Sb2FeGaO6 (R3, #146) by PBEsol -> volume 12.4 Å³/atom
Y2LuScO6 (P3m1) by SevenNet-0 (machine-learned potential) -> volume 12.9 Å³/atom
AuCsBr2Cl (Cm, #8) by SevenNet-l3i5 (machine-learned potential) -> volume 35.0 Å³/atom
B2 ZnEr (Pm-3m, #221), +1% uniaxial strain along [110] by PBEsol -> volume 21.7 Å³/atom
Ga5InP3As3 (Pm, #6), +2% uniaxial strain along [001] by MACE-MPA-0+D3(BJ) (machine-learned potential) -> volume 22.6 Å³/atom
ordered PdNiGe0.5Si1.5 (Pm, #6), -0.5% biaxial strain in the (001) plane by PBE -> volume 14.0 Å³/atom
Co2YGe2 (I4/mmm, #139) by PET-OMat-S (machine-learned potential) -> volume 15.9 Å³/atom
CaLaRu2O6 (Fm-3m) by PBE -> volume 12.3 Å³/atom
B1 lithium chloride, +2% biaxial strain in the (001) plane by PET-MAD-S 1.6 (machine-learned potential) -> volume 17.2 Å³/atom; vs measured: unstrained LiCl (Fm-3m): volume = 17.00 Å³/atom (diffraction)
MnVO4 (Cmmm) by PBEsol -> volume 9.4 Å³/atom
BiSbSeTe2 (Cm, #8), -1.5% biaxial strain in the (001) plane by PBE+D3(BJ) -> volume 30.6 Å³/atom
Rb3PdMnO4 (Cmcm) by PBE+U -> volume 20.1 Å³/atom
ZnSiN2 (P3m1), -1.2% biaxial strain in the (0001) plane by AM05 -> volume 10.3 Å³/atom
SnGeTe2 (P4/mmm) by SCAN -> volume 28.9 Å³/atom
VTaCN (P-6, #174) by PET-OMat-S (machine-learned potential) -> volume 10.8 Å³/atom
tetragonal strontium tin oxide, -3% biaxial strain in the (100) plane by r2SCAN -> volume 12.8 Å³/atom; vs measured: unstrained SrSnO3 (Pnma): volume = 13.07 Å³/atom (diffraction)
niobium diarsenide (NbAs2) (C2/m, #12) by PBE -> volume 18.4 Å³/atom; vs measured: volume = 18.01 Å³/atom (295 K, diffraction)
HfW2TiSi4 (Pm), +0.5% biaxial strain in the (001) plane by SevenNet-0 (machine-learned potential) -> volume 15.1 Å³/atom
B-Nb2O5 (C2/c) by PBE -> volume 12.4 Å³/atom; vs measured: volume = 11.91 Å³/atom (diffraction)
calcium metavanadate (CaV2O6) (C2/m, #12), -1% uniaxial strain along [001] by PBEsol -> volume 14.5 Å³/atom
Mg3Zn3Al4N8 (C2) by PET-OMat-S (machine-learned potential) -> volume 11.5 Å³/atom
InCsSe3 (P21/c, #14) by PBEsol -> volume 34.6 Å³/atom
ordered NiGe0.25Si0.75 (Pm, #6), +1.6% uniaxial strain along [001] by PET-OMat-S (machine-learned potential) -> volume 12.5 Å³/atom
Sn2GeSiO8 (Pm), +0.75% biaxial strain in the (001) plane by rigid-ion Morse (force field) -> volume 10.5 Å³/atom